Computed values

At the PBEsol level, HfNbSi2 (space group Immm, #71) shows a formation energy per atom of -0.49 eV/atom.
According to PBE, CsBaClI2 (space group Pmmm, #47) has a cell volume per atom of 52.3 Å³ per atom.
According to PBEsol, ReO3-type AlF3 has a lattice constant a of 3.608 Å, a ρ_calc of 2.969 g/cm3, a mean nearest-neighbor separation of 1.804 Å, a minimum first-shell distance around Al of 1.804 Å and a maximum distance from Al to its first-shell neighbors of 1.804 Å. Experiment gives AlF3 (R-3c) a density of 3.197 g/cm³ (293 K).
At the r²SCAN+rVV10 level, NaReO4 (space group I4_1/amd, #141) shows a calculated minimum direct band gap of 4.193 eV.
According to PBE0@PBE, 3C-SiC (space group F-43m) (+3% biaxial strain in the (111) plane, other dimensions held) has a calculated band gap of 2.78 eV. As measured, unstrained SiC (3C, F-43m) has a band gap of 2.36 eV (298 K).
According to MACE-MPA-0 (machine-learned potential), GaAlSb2 (space group Pmc21) has a lowest zone-center optical phonon frequency (negative if imaginary) of 44.56 cm⁻¹.
At the rev-vdW-DF2 level, ScGe2InTe5 (space group P3m1, #156) (remark: doubtful) shows a mean density of states in a window of roughly ±0.2 eV centred on EF of 0.148 states/eV per atom.
According to LDA, Sc2CdS4 thiospinel (on the lattice of Lu2CdS4) has a harmonic average of the effective mass of holes over crystal directions of 0.406 m0.
According to PBE+D3(BJ), AgAlO2 (space group R3m, #160) (at 4.5 GPa) has a cell volume per atom of 10.5 Å³ per atom. When AgAlO2 (P63/mmc) at ambient pressure is measured, the volume is 11.09 Å³/atom (diffraction).
According to PBE, BaCdSb2 (space group I4/mmm, #139) has a formation energy per atom of -0.61 eV/atom.
At the PBEsol level, FeVO3 (space group R3c, #161) (-1.5% biaxial strain in the (0001) plane) (remark: doubtful) shows a magnetic moment per atom of 0.60 μB per atom. In experiments on unstrained FeVO3 (phase not stated), the saturation moment per atom is 0.03 μB (4.2 K, at 11 kG, weak net moment, vibrating coil magnetometer).
At the PBEsol level, LaCuOSe (space group P4/nmm, #129) (-2% uniaxial strain along [100]) (remark: without LO-TO splitting) shows a highest-frequency Γ mode without LO–TO splitting of 450 cm⁻¹.
At the MACE-MPA-0 (machine-learned potential) level, WMo (space group Cmmm) (-3.6% biaxial strain in the (001) plane, other dimensions held) shows a strain energy of 116.0 meV/atom and a mean in-plane stress σ∥ (positive = tensile) of -36.49 GPa.
At the PBEsol level, ordered Na0.5Li0.5H (space group P4/mmm, #123) (-2% biaxial strain in the (001) plane) shows a cell volume per atom of 10.7 Å³ per atom.
At the PBEsol level, AuAgSn8 (space group C222) (-0.75% biaxial strain in the (001) plane) shows a maximum distance from Ag to its first-shell neighbors of 2.892 Å and a perpendicular strain ε⊥ along the (001) normal of 0.813 %.
At the PBE level, InGa3N4 (space group P3m1) shows a conduction-band effective mass of 0.10 m0.
According to r²SCAN+D3(BJ), YI (space group P-3m1, #164) has a lattice constant a of 3.932 Å, a lattice parameter c of 10.62 Å, a ρ_calc of 5.041 g/cm3 and a mean nearest-neighbor separation of 3.108 Å.
At the r²SCAN level, KH2PO3Te (space group Cm, #8) (+1.2% uniaxial strain along [010]) (remark: doubtful) shows a harmonic average of the effective mass of holes over crystal directions of 1.643 m0.
At the LDA level, TlInS2-II (+4.5% shear strain between [0001] and [11-20]) shows a strain energy of 4.363 meV/atom and a stress in shear of 1.353 GPa.
At the r²SCAN level, ordered Si0.5Ge0.3Sn0.2 (space group R3m, #160) (-2.4% uniaxial strain along [0001]) shows a cell volume per atom of 23.3 Å³ per atom.
According to PBE+D3(BJ), Bi2SeTe2 (space group C2/m, #12) has a ρ_calc of 8.130 g/cm3, a mean nearest-neighbor separation of 2.907 Å, a lattice constant a of 15.40 Å, a cell length b of 4.219 Å, a lattice parameter c of 9.475 Å and a β angle of the conventional unit cell of 93.34 °. In experiments on Bi2SeTe2 (kawazulite, R-3m), the density is 8.08 g/cm³ (calculated from X-ray cell).
At the PBEsol level, AlGaO3 (space group Cm, #8) shows a calculated minimum direct band gap of 3.105 eV. Experiment gives AlGaO3 (alloy, R-3c) a band gap of 6.45 eV (film, XPS energy-loss onset).
At the PBE level, ZrMo3Fe3Si6 (space group Cmm2, #35) (at 5 GPa) (remark: not the ground state) shows a maximum distance from Fe to its first-shell neighbors of 2.684 Å and a relative volume variation of -2.661 %.
According to HSE06, SnSi4C5 (space group R3m) has a calculated minimum direct band gap of 3.379 eV.